Calculated properties

Task: estimate the r2SCAN+rVV10 result for rhombohedral Rh2 Se3 [R-3m].
Answer: bulk modulus B 74 GPa

Task: estimate the PBEsol result for triclinic Cu1 Gd3 O6 [P-1].
Answer: largest site-resolved magnetic moment 6.77 Bohr magnetons, Js 0.00 T and ferromagnetic stabilization energy relative to the lowest competing magnetic order -7 meV per magnetic atom

Q: What does r²SCAN give for orthorhombic Ge1 O8 Ti3 [C222]?
A: The a-axis lattice thermal conductivity at 300 K (r2SCAN, phonon BTE) is 12.88 W/(m·K), the BTE-calculated b-direction phonon thermal conductivity κph at 300 K in r2SCAN is 8.82 W/(m·K), the lattice thermal conductivity along [001] at 300 K obtained by solving the BTE with r2SCAN force constants is 12.77 W/(m·K), the r2SCAN BTE mean free path Λ50 at 50% thermal conductivity accumulation at 300 K is 40.3 nm, the directionally averaged lattice thermal conductivity κl at 300 K for a monoisotopic composition (Peierls–Boltzmann equation, r2SCAN) is 11.56 W/(m·K) and the Γ_4ph/Γ_total of heat-carrying phonons at 300 K (r2SCAN, BTE) is 6.3 %.

Q: What does phonons at Γ and the response to a field (r2SCAN) give for monoclinic Cd2 Hg1 S3 [Cc] (temperature: 300, bands: hse06, carriers: electrons, doping: 18)?
A: The low-frequency dielectric constant used as input to AMSET is 12.5 and the effective POP energy is 26 meV.

Task: estimate the r2SCAN+U result for the (001) facet of orthorhombic dysprosium orthoferrite (DyFeO3) [Pnma].
Answer: γ_surf 1.52 J/m^2

Task: estimate the r²SCAN result for tetragonal Ag1 Al1 Mg2 Se4 [I-42m].
Answer: ΔEf -1.11 eV/atom

Q: What does r²SCAN give for the (131) surface of Sc3Ni3Zn [Cmcm] (no spin)?
A: The γ_surf is 1.65 J/m^2.

Q: What does r2SCAN+rVV10 give for monoclinic S6 Sb3 Y1 [P2_1/m]?
A: The theoretical density is 4.40 g cm⁻³, the formation energy with respect to competing phases is 4 meV/atom and the cohesive energy Ec is 3.96 eV/atom.

Q: What does AMSET (on r2SCAN's bands) give for tetragonal Be1 Hg1 S2 [I-42d]?
A: The photodiode electron mobility μn is 77.5 cm²/(V s) and the μp in the photodiode is 13.1 cm²/(V s).

Task: estimate the r2SCAN+U result for rhombohedral B2 Cr1 In1 O6 [R-3].
Answer: calculated min. direct gap 3.53 eV and calculated band gap with SOC 3.51 eV

Task: estimate the r2SCAN+rVV10 result for trigonal neodymium oxysulfide (Nd2O2S) [P-3m1].
Answer: shear modulus μ 62 GPa and E 157 GPa

Q: What does Meep, on r2SCAN give for tetragonal Ga1 Hf2 Sb3 [P-4m2]?
A: The extinction ratio of the wire grid at 365 nm is 46.2 dB and the transmission of the wire grid at 365 nm is 61 %.

Q: What does r²SCAN give for TiO2 [P21/m]?
A: The a-axis lattice thermal conductivity at 300 K (r2SCAN, phonon BTE) is 9.77 W/(m·K), the BTE-calculated b-direction phonon thermal conductivity κph at 300 K in r2SCAN is 9.69 W/(m·K), the lattice thermal conductivity along [001] at 300 K obtained by solving the BTE with r2SCAN force constants is 9.08 W/(m·K), the r2SCAN BTE mean free path Λ50 at 50% thermal conductivity accumulation at 300 K is 13.9 nm, the directionally averaged lattice thermal conductivity κl at 300 K for a monoisotopic composition (Peierls–Boltzmann equation, r2SCAN) is 9.69 W/(m·K) and the Γ_4ph/Γ_total of heat-carrying phonons at 300 K (r2SCAN, BTE) is 7.1 %.
Experiment gives TiO2 (P42/mnm) a thermal conductivity of 9.3 W/(m K) (along c, 295 K, time-domain thermoreflectance). Experiment gives TiO2 (tetragonal) a thermal conductivity of 8.4 W/(m K) (single crystal, in the basal plane, 298 K).

Q: What does r²SCAN give for cubic Al1 Nb1 Pd2 [Fm-3m]?
A: The ΔEf is -0.49 eV/atom.

Q: What does r2SCAN+rVV10 give for tetragonal Bi3 In5 [I4/mcm]?
A: The median-to-maximum ratio of the plasma frequencies along the three principal axes is 1, the flat-surface solar absorptance is 18 %, the light transmittance τv of a layer of thickness 10 nm under daylight illumination is 13 %, the Q_LSP (−ε′/ε″) at 1550 nm is 0.32, the reflectance R at λ = 1550 nm is 82 % and the difference in reflectivity between polarization directions at a wavelength of 1550 nm is 6 points.

Task: estimate the Boltzmann equation in r2SCAN, with Al's mass set to 74.9 result for cubic aluminum arsenide (temperature: 300, mass of: Al, mass: 74.9).
Answer: average lattice thermal conductivity at 300 K (BTE, r2SCAN) with the atomic mass of one element changed 50.45 W/(m·K), maximum directional κL at 300 K from the r2SCAN phonon Boltzmann transport equation with one element's mass modified 50.45 W/(m·K), r2SCAN BTE phonon thermal conductivity κph in the direction of poorest heat conduction at 300 K, with one element assigned a different mass 50.45 W/(m·K), κ_lat anisotropy ratio (max/min) at 300 K from the r2SCAN phonon BTE with mass substitution on a single element 1.00, orientationally averaged lattice thermal conductivity κl at 300 K with monoisotopic elements and mass substitution on one species (Peierls–Boltzmann equation, r2SCAN) 50.45 W/(m·K) and mean phonon Γ/ω at 300 K (r2SCAN BTE, atomic mass of one species altered) 0.40 %